Computed values

* trigonal Al<sub>2</sub>Au<sub>2</sub>Sn (space group P3m1, #156): DFT (r2SCAN) average volume per atom 21 Å³ per atom
* monoclinic C<sub>2</sub>H<sub>6</sub>Hg (space group P2<sub>1</sub>/c, #14), under an applied pressure of 1.5 GPa: r2SCAN+rVV10 average volume per atom 9 Å³ per atom
* cubic palladium diselenide, under an applied pressure of 10 GPa: DFT (r2SCAN) average volume per atom 19 Å³ per atom [observed: PdSe2 (Pbca) at ambient pressure: volume 21.20 Å³/atom (diffraction)]
* orthorhombic La<sub>2</sub>AlSi (space group Amm2, #38): DFT (r2SCAN) average volume per atom 27 Å³ per atom
* tetragonal Cd<sub>2</sub>AlO<sub>4</sub> (space group I4/mmm, #139): SevenNet-l3i5 (machine-learned potential) average volume per atom 12 Å³ per atom
* Ir7Ni3 (space group C2/m), +2.25% biaxial strain in the (001) plane: DFT (PBEsol) average volume per atom 13 Å³ per atom
* rhombohedral Cs<sub>5</sub>AuAs<sub>2</sub> (space group R-3m, #166): hybrid DFT (HSE06) average volume per atom 41 Å³ per atom
* orthorhombic LaSO (space group Cmce, #64): hybrid DFT (HSE06) average volume per atom 19 Å³ per atom [observed: volume 19.43 Å³/atom (diffraction)]
* orthorhombic Ba<sub>2</sub>Al<sub>2</sub>O<sub>5</sub> (space group Immm, #71): MACE-MPA-0 (machine-learned potential) average volume per atom 23 Å³ per atom
* tetragonal Ta<sub>5</sub>Mn<sub>4</sub>Fe (space group P4/mmm, #123): PET-OMat-S (machine-learned potential) average volume per atom 14 Å³ per atom
* triclinic C<sub>10</sub>H<sub>6</sub>N<sub>2</sub>O<sub>2</sub> (space group P-1, #2): PET-OMAD-S+D3(BJ) (machine-learned potential) average volume per atom 11 Å³ per atom [observed: volume 11.17 Å³/atom (293 K, diffraction)]
* cubic CuBC<sub>4</sub>N<sub>4</sub> (copper(I) tetracyanoborate) (space group P-43m, #215), (110) plane strained biaxially by +2%: TM average volume per atom 16 Å³ per atom